Simulation summary

At the DFT-PBEsol level, tetragonal CuNiRh (P4mm) shows an isotropic aggregate VS of 2.797 km/s and a θD from elastic constants of 409.2 K.

According to PET-OMat-S (machine-learned potential), monoclinic ZnBe₃Se₃Te (Pm) has a GH of 38.19 GPa, a Young's modulus (Voigt–Reuss–Hill average) of 95.01 GPa, an isotropic Poisson ratio (VRH) of 0.244, a polycrystalline longitudinal sound velocity of 4.904 km/s, an isotropic aggregate VS of 2.854 km/s and a θD from elastic constants of 346.0 K.

According to WC, tetragonal YRb₂H₅ (I4mm) has an enthalpy of formation of -0.2 eV per atom.

According to GFN1-xTB (tight binding), CoSi (Pnma) (remark: doubtful: it relaxed to a cell whose proportions differ from the given one's by over 8%; without LO-TO splitting) has a maximum zone-center phonon frequency (no LO-TO splitting) of 409 cm-1. Experimentally, CoSi (P213) has a highest zone-centre phonon of 420 cm⁻¹ (single crystal, infrared reflectivity).

At the AM05 level, orthorhombic Al₂InNP₂ (Imm2) shows a computed bandgap energy of 0.9 eV.

According to PET-OMat-S (machine-learned potential), TiV4W (F-43m) has a polycrystalline longitudinal sound velocity of 5.390 km/s, an isotropic aggregate VS of 2.353 km/s and a θD from elastic constants of 324.5 K.

At the rev-vdW-DF2 level, rhombohedral MgGeN₂ (R3m) (+1% uniaxial strain parallel to [0001]) shows a mean atomic volume of 12 A^3/atom.

At the DFT-PBEsol level, monoclinic Pb₂Zn₃SiP₆ (C2) (remark: without LO-TO splitting) shows a maximum zone-center phonon frequency (no LO-TO splitting) of 469 cm-1.

At the DFT-PBEsol level, Ba2V2Se2OF2 (I4/mmm) (-0.75% uniaxial strain along [100]) (remark: not the ground state; doubtful) shows a mean atomic volume of 18 A^3/atom.

According to DFT-PBEsol, tetragonal HgAgCuSiTe₄ (I4̄) has an enthalpy of formation of -0.1 eV per atom.

According to DFT-r2SCAN, orthorhombic ZrCaF₆ (Cmme) has a mass per unit volume of 3.979 g/cm3, an avg. NN distance rNN of 2.108 angstrom, a cell length a of 7.502 angstrom, a b-axis lattice constant of 10.55 angstrom, a unit-cell edge length c of 5.172 angstrom and a mean Ca-site bond distance (CN = 10) of 2.553 angstrom.

At the DFT-HSE06 level, orthorhombic Sc₂Se₃ (Immm) shows a computed bandgap energy of 1.5 eV. As measured, Sc2Se3 (Fddd) has a band gap of 2.13 eV.

At the DFT-PBEsol level, tetragonal AgCs₅Br₄ (I4/mmm) shows a lowest ω_opt(Γ) (< 0 if imaginary) of 13.80 cm-1, an average ε∞ of 3.157 and a long-wavelength index of refraction (isotropic average) of 1.777.

According to DFT-PBEsol, trigonal Cu₃Hg₂Ti (P3̄m1) (remark: without LO-TO splitting) has a maximum zone-center phonon frequency (no LO-TO splitting) of 221 cm-1.

According to DFT-PBEsol, rhombohedral CaLiSeCl (R3m) has a conduction-band effective mass of 0.40 mₑ.

According to DFT-PBEsol, Cs2KBr3 (P-3m1) has a θD from elastic constants of 126.3 K.

According to DFT-PBEsol, tetragonal AlIn₂NP₂ (I4̄m2) has a bulk modulus of 90 GPa.

At the PET-OMat-S (machine-learned potential) level, cubic NiMo₃ (Pm3̄n) (fixed Ta₃Ni cell) shows a lowest ω_opt(Γ) (< 0 if imaginary) of 78.84 cm-1.

According to DFT (LDA), 1T-GeI₂ ((0001) plane strained biaxially by +1.5%, remaining dimensions unchanged) has a lowest ω_opt(Γ) (< 0 if imaginary) of 80.70 cm-1.

At the MS-B86bl level, RbMgCuSe2 (P2/c) (on the lattice of KMgCuSe2) shows a computed smallest direct gap of 2.694 eV.

At the PBEsol+D3 level, rhombohedral SnLa₂BaO₆ (R3) shows an enthalpy of formation of -2.9 eV per atom.

At the SevenNet-0 (machine-learned potential) level, α-Ga₂O₃ (R3̄c) (-3.6% isotropic strain within the (101̄0) plane) shows a mean atomic volume of 10 A^3/atom. Experimentally, unstrained Ga2O3 (C2/m) has a volume of 10.44 Å³/atom (273 K, diffraction).

According to DFT-r2SCAN, rhombohedral In₄ZnAs₄S (R3m) (remark: without LO-TO splitting) has a maximum zone-center phonon frequency (no LO-TO splitting) of 306 cm-1.

At the r2SCAN+D4 level, orthorhombic AlGa₃InN₅ (Imm2) shows an enthalpy of formation of -0.8 eV per atom.